Computed values

bcc Na by rev-vdW-DF2 => G (polycrystalline average) 2.75 GPa, aggregate Young's modulus 7.38 GPa, isotropic Poisson's ratio 0.343, elastic tensor component C11 8.7 GPa, elastic tensor component C12 7.4 GPa, elastic tensor component C13 7.4 GPa [experiment: shear modulus 2.53 GPa, Young's modulus 3.9 GPa (polycrystal, 295 K, nanoindentation), Poisson's ratio 0.32 (polycrystal), C11 7.3 GPa (300 K), C12 6.25 GPa (single crystal, 298 K)]
K [Im-3m] by vdW-DF2 => G (polycrystalline average) 1.17 GPa, aggregate Young's modulus 3.19 GPa, isotropic Poisson's ratio 0.367, elastic tensor component C11 4.4 GPa, elastic tensor component C12 3.8 GPa, elastic tensor component C13 3.8 GPa [experiment: shear modulus 0.9 GPa (Voigt-Reuss-Hill average of measured elastic constants), Young's modulus 3.5 GPa, Poisson's ratio 0.35 (bcc), C11 3.7 GPa (bcc, single crystal, 298 K), C12 3.14 GPa (bcc, single crystal, 298 K)]
alpha-GeTe [R3m] by AM05 => G (polycrystalline average) 31.2 GPa, aggregate Young's modulus 73.9 GPa, isotropic Poisson's ratio 0.186, elastic tensor component C11 101 GPa, elastic tensor component C12 16.1 GPa, elastic tensor component C13 22.1 GPa [experiment: shear modulus 23.4 GPa (ultrasonic pulse-echo time of flight), Young's modulus 58.5 GPa (rhombohedral, ceramic, 300 K, derived from ultrasonic sound velocities), Poisson's ratio 0.27 (resonant ultrasound spectroscopy at room temperature)]